Calculated properties

Compound	Symmetry	Case	Theory	Remark	Result	experiment
Y3Ag3Ga8	No. 71	r2SCAN-optimized geometry with lattice parameters a < b < c	HSE	-	ballistic conductance per unit area across the (111) plane 0.234 ×10¹⁵ S/m²	-
germanium	No. 227	substitutional P on the Ge site at the 30° Shockley partial dislocation, Burgers vector 1/6⟨112⟩, line along ⟨110⟩, glide plane (111), core structure: glide set, with its core atoms paired along the line, one defect per 16.1 Å of line	HSE06 on r2SCAN geometries	not checked against measurements; an electronic state is unsure	equilibrium charge state q at the dislocation core for EF = E_VBM + Eg/2 1 e; ground-state charge of the defect in bulk material away from the dislocation, EF at the middle of the band gap 1 e	-
As dangling bond (backed by one As, one Ga and one In) with added H near the interface of Al2O3 on As-terminated In0.5Ga0.5As(001)	-	depth 0.9 Å in the In0.5Ga0.5As, upper As-terminated (001) face against Al2O3, interface 1	HISS	one site in one model; a metastable level in HSE06; a lower structure may be missing; includes a wider rearrangement of the stack; the defect moves or rebonds away from this site; the same calculation in HSE06 missed its lab check	thermodynamic charge transition level ε(-1/-2) referenced to the In0.5Ga0.5As valence band maximum 0.21 eV	-
L12 trinickel aluminide	-	-	RPBE//rev-vdW-DF2	only collinear orders in a small cell were searched	net moment m per formula unit 0.76 μ_B; maximum on-site magnetic moment 0.26 μ_B	ordered moment 0.075 μB (cubic Cu3Au type (L1_2), for Ni, magnetisation)
aluminium nitride	-	H–vacancy defect pair (H_{i}–V_{Al}), charge 0, spin 1, about Cs symmetry, nucleus: Al with 4 N at 1.83 to 1.92 Å, 3.15 Å from the atom with the most spin, mean of 2 alike	DD-PBE0 on HSE06 geometries	-	quadrupole coupling constant CQ(²⁷Al) -6.14 MHz; net spin within the atom's Voronoi cell -0.003 electrons	-
the bcc Mo(110) / C11b WSi2(110) junction	-	listed from the bottom up, matched at 10:4 surface cells, strained by up to 0.7%, each crystal's close-packed rows turned from the last one's by 5°	LAK + Landauer transport	the same calculation in r2SCAN missed its lab check on sharp joins of pure metals; an idealized interface; sensitive to the cell, as the crystal has few channels; a lower structure may exist	RA product 9.23 fΩ m²; average reflection probability R for electrons incident from the lower Mo side 93.3 %; mean reflection probability, electrons incident from upper WSi2 43.4 %; areal Landauer conductance 0.07409 ×10¹⁵ S/m²	-
a-InGaZnO (In:Ga:Zn = 4:1:1)	-	O atom (bonded to 2 In and 1 Ga at 1.84 to 2.32 Å), quenched, defect-free, sample ID 4	LAK on r2SCAN geometries	such values missed their lab check; a learned potential made the glass; the sign means little, as η is near 1	¹⁷O QCC (C_Q) 3.07 MHz	-
ZrO2, tetragonal, S.G. P42/nmc, 3.12% of cation sites occupied by Ti	-	stress-free, Zr31TiO64 SQS supercell, one configuration	r2SCAN+rVV10	this method missed its lab check	E − E_Pca2_1 21.1 meV per formula unit	-